Calculated properties

Task: estimate the SevenNet-l3i5+D3(BJ) (machine-learned potential) result for LiBeP (P4/nmm).
Answer: V/N 12.4 Å3/atom
Experiment gives LiBeP (P4/nmm) a volume of 13.15 Å³/atom (diffraction).

Q: What does SevenNet-0 (machine-learned potential) give for a Pt_{S}^{0} center (next to 1 Hf and 2 Pt) in HfPtS2Se2 (Pm) (24-atom supercell, elemental reference states) (remark: doubtful: it includes the strain energy of another functional's geometry)?
A: The formation energy is 1.80 eV.

Q: What does DFT (PBE) give for Se substituting for Cl (next to 1 Mg and 2 Zn) in a sheet of Mg2ZnCl6 (1 in 18)?
A: The net magnetic moment of the simulation cell (spin only) is 1 μB and the maximum local spin moment is 0.331 μB.

Q: What does DFT (PBEsol) give for Hf2Zr2C3 (R3m)?
A: The heat of formation is -0.85 eV per atom.

Task: estimate the DFT (PBEsol) result for the (110) surface of ScAlN2 (P4/mmm) (4.3 Å film).
Answer: E_vac − E_CBM 2.45 eV

Task: estimate the SevenNet-0 (machine-learned potential) result for InAlSbAs (P3m1).
Answer: V/N 29.9 Å3/atom

Task: estimate the HSEsol result for YGaO3 (R32).
Answer: calculated VBM–CBM gap 4.85 eV

Task: estimate the DFT (PBEsol) result for the (001) face of Co2SbAsSe2 (P2_1) (t_film = 5.8 Å).
Answer: work function φ 4.53 eV